PBE+D4 predicts that silica(100) surface (Pna2_1) (5.1-Å-thick slab) (remark: doubtful: it includes the strain energy of another functional's geometry) has a surface energy σ of 0.78 J/m^2. Experiment gives SiO2 (amorphous) a mean surface energy of 0.259 J/m² (296 K, surface in air, HF solution calorimetry).
PBEsol gives ordered Cd0.25Zn0.75Se0.75Te0.25 (Cm) a computed maximum bandgap in the neighbourhood of the Fermi energy of 0.340 eV and a computed energy separation between the highest filled and lowest empty states of 0.340 eV.
PBEsol gives CuPt-ordered InAs0.5Sb0.5(11-20) surface (4.5-Å-thick slab) a mean nearest-neighbour distance of 2.648 Å, a slab thickness d between the centres of the outermost atoms of 3.100 Å and a shortest interatomic distance of 2.594 Å.
HSE06@PBE gives ordered Sn0.25Ge0.5Si0.25O2 (C2) a computed electronic band gap of 4.81 eV.
rev-vdW-DF2 predicts that As2ScTh (P4/mmm) (remark: doubtful) has an average DOS within approximately ±0.4 eV of the Fermi level of 0.491 states/eV per atom.
r2SCAN predicts that BiCu(11-20) surface (P6_3/mmc) (6.6-Å-thick slab) has a surface energy σ of 0.66 J/m^2.
r2SCAN predicts that a Pb-on-Sc substitution (Pb_Sc) in scandium oxide (R-3c) (25% Pb doping) has a net spin magnetization integrated over the cell of 0.997 μB and a highest spin magnetic moment among all atomic sites of 0.182 μB.
PBEsol+D3(BJ) gives ordered In0.2Ga0.2Al0.6As(100) surface (Imm2) (6.1-Å-thick slab) an electron affinity (EA) of 4.95 eV.
PBE gives magnesium metasilicate(11-20) surface (R3c) (4.9-Å-thick slab) a mean nearest-neighbour distance of 1.786 Å, a slab thickness d between the centres of the outermost atoms of 4.145 Å and a shortest interatomic distance of 1.657 Å.
PBEsol gives CHf2N(100) surface (C2/m) (14.6-Å-thick slab) an average DOS within approximately ±0.2 eV of the Fermi level of 0.240 states/eV per atom.
MACE-MPA-0+D3(BJ) (machine-learned potential) predicts that a freestanding sheet of STeW (R3m) (thickness of 2 layers) has an energy of cleavage of 0.71 J/m^2.
PBE predicts that a Sn-on-Sb substitution (Sn_Sb) (next to 1 Ga and 3 In) in ordered In0.5Ga0.5Sb (P3m1) (12.5% Sn doping) has a computed energy separation between the highest filled and lowest empty states of 0.000 eV.
PET-OMat-S (machine-learned potential) predicts that CGePb2 (R3m) has a C44 of 18.87 GPa.
PBE predicts that a freestanding sheet of NbSSe (R3m) (thickness of 2 layers) (remark: doubtful) has an electron work function of 5.87 eV.
LDA gives Mo2Si6W(001) surface (C222) (13.1-Å-thick slab) an electron work function of 4.47 eV.
revPBE predicts that Al2NiTa(100) surface (I-4m2) (7.5-Å-thick slab) has an electron work function of 3.77 eV.
HSE06@PBE gives a sheet of α-PtO2 (P-3m1) (3 layers) a computed electronic band gap of 2.96 eV. Experiment gives PtO2 (P-3m1) a band gap of 1.8 eV (nanostructure, quoted from Jin et al.).
PBE gives MoPt2-type VPt2 (Immm) a lattice parameter a of 2.744 Å, a b of 3.826 Å, a c-axis lattice parameter of 8.412 Å, a density of 16.59 g/cm^3, a mean nearest-neighbour distance of 2.707 Å and a shortest interatomic distance of 2.703 Å. In the lab, it shows a = 2.73, b = 3.8, c = 8.323 Å (diffraction, on the paper's own axes).
AM05 predicts that a (100)-oriented film of alumina (about 12 Å thick, with scandium in place of the outermost aluminum) (remark: doubtful) has an electron affinity (EA) of 3.09 eV.
SevenNet-0 (machine-learned potential) predicts that a neutral Mo vacancy in a sheet of MoTe2 (36-atom cell, Te-rich) has a defect formation enthalpy ΔH_f of 0.39 eV.
HSE06@PBE predicts that a freestanding sheet of ordered Mo0.5W0.5S2 has an ionization energy of 5.96 eV.
PBE gives a (110)-oriented film of CoMoSi (about 8 Å thick, orientation given in the ordered crystal's axes, with iridium in place of the outermost cobalt) a mean nearest-neighbour distance of 2.376 Å, a distance between the outermost atomic planes of 6.362 Å and a shortest interatomic distance between a substituted site and the remainder of the film of 2.370 Å.
r²SCAN+D3(BJ) predicts that ordered Al0.5Ga0.5Sb0.5As0.5 (Pmm2) (remark: doubtful: it includes the strain energy of another functional's geometry) has an enthalpy of mixing ΔH_mix from the P-4m2 end members Al2SbAs and Ga2SbAs of 2.595 meV atom⁻¹.
PBE predicts that a Bi-on-Ta substitution (Bi_Ta) in ordered Ta0.4Nb0.6C (R-3m) (1/8 substitution) has an average DOS within approximately ±0.4 eV of the Fermi level of 0.324 states/eV per atom.